In2GaAsSb2 (P-4m2); PET-OMat-S (machine-learned potential); heat of formation -0.15 eV atom⁻¹
Mg2Sn (P63/mmc), with the lattice vectors of Mg2Ga; PBEsol; Drude plasma energy ħω_p averaged over directions 8.164 eV; intraband plasma frequency ω_p (E ∥ ab) 8.660 eV; intraband plasma frequency ω_p (E ∥ c) 7.069 eV; direction-averaged ρλ 9.542 10⁻¹⁶ Ω m²; bulk resistivity × MFP, basal plane 8.972 10⁻¹⁶ Ω m²; bulk resistivity × MFP, c direction 10.93 10⁻¹⁶ Ω m²
BaSn3Pd (I4mm); SCAN+rVV10; N(E) within ~0.2 eV of E_F 0.329 states/eV per atom
Hf2N (P-3m1); r2SCAN+SOC; N(E) within ~0.2 eV of E_F 0.676 states/eV per atom; Fermi-surface average of v_F 3.295 10⁵ m/s
MgTiAuLi (F-43m); rVV10; heat of formation -0.29 eV atom⁻¹
BaMgO2 (P4/nmm); PBE0-1/3; theoretical band gap 5.69 eV
In5AlAs3Sb3 (P3m1); r2SCAN; cell volume per atom 30.8 Å³/atom
CaYAgTe3 (Cmcm); r2SCAN; calculated density 5.737 g/cm³; average nearest-neighbor distance 2.908 Å; length of lattice vector a 4.329 Å; b-axis lattice constant 14.50 Å; c-axis lattice parameter 11.43 Å; mean bond length between the Ca site and its 10 nearest neighbours 3.519 Å
BeZnSe2 (R-3m); PBEsol; N(E) within ~0.2 eV of E_F 0.221 states/eV per atom; Fermi-surface average of v_F 4.441 10⁵ m/s
Mg3ZnSe4 (R-3m), pressurized to 5 GPa; RS-DDH; theoretical band gap 1.91 eV
Na2MgZnSbAs (Pmm2); HSE06; theoretical band gap 0.88 eV
TiS2 (P63mc), under biaxial strain of +0.8% in the (0001) plane; LDA; N(E) within ~0.2 eV of E_F 0.252 states/eV per atom; elastic strain energy 1.212 meV per atom; avg. in-plane stress (+ = tension) 1.447 GPa
Ga2PSb (R3m); MS0; cell volume per atom 24.4 Å³/atom
D022 TaPd3, uniaxially strained by +1.2% along [100]; r2SCAN+SOC; cell volume per atom 15.2 Å³/atom [measured: unstrained TaPd3 (I4/mmm): volume = 15.01 Å³/atom (diffraction)]
beta-HfMo2O8 (C2/c), -1% biaxial strain in the (001) plane; HSE06; theoretical band gap 4.48 eV
HSbS2 (C2/m); rVV10; avg. NN distance (Sb) 2.457 Å